Calculated properties

Crystal; Symmetry; System; Method; Volume [Å³/atom]; experiment
orthorhombic RuIrNi₂Al₄; Pmm2, no. 25; -; MACE-MPA-0 (machine-learned potential); 12.9; -
monoclinic Sn₅S₂SeTe₂; C2/m, no. 12; -; DFT-r2SCAN; 28.0; -
orthorhombic AgPSe; Pnma, no. 62; ε_biax = +1.6% in the (001) plane; MACE-MPA-0 (machine-learned potential); 23.5; -
Pt6In2SnSb; P-6m2; -; SevenNet-0 (machine-learned potential); 19.7; -
SrTiP2O8; P-3m1; -; BEEF-vdW; 13.7; SrTiP2O8 (C2/c): volume = 12.90 Å³/atom (293 K, diffraction)
Rh4CoNiZn6; I4/mmm; -; DFT-r2SCAN; 12.9; -
Al6N2P3As; P3m1; -; DFT-r2SCAN; 17.2; -
Y2FeCoGe4; C2; +0.75% biaxial strain in the (001) plane; PET-OMAD-S (machine-learned potential); 17.3; -
MgInSnSb; P4mm; -0.75% uniaxial strain along [001]; DFT-r2SCAN; 25.7; -
tetragonal Zr₂WAu; P4/mmm, no. 123; -; MACE-MPA-0 (machine-learned potential); 19.3; -
BaMgAg2Al; I-4m2; -0.5% uniaxial strain along [110]; DFT-PBEsol; 24.1; -
monoclinic NiAu₂CuSn₄; C2/m, no. 12; -; DFT-HSE06; 20.1; -
tetragonal Ba₂OSe; P4/nmm, no. 129; -; BEEF-vdW; 30.6; -
IrCuMgGa; I-4m2; -; PET-MAD-S 1.6 (machine-learned potential); 14.0; -
trigonal Ba₂MnO₃; P3̄m1, no. 164; under an applied pressure of 4 GPa; DFT-r2SCAN; 16.5; Ba2MnO3 (Cc) at ambient pressure: volume = 17.88 Å³/atom (diffraction)
trigonal ZnSbAs; P3m1, no. 156; -; DFT-r2SCAN; 21.6; -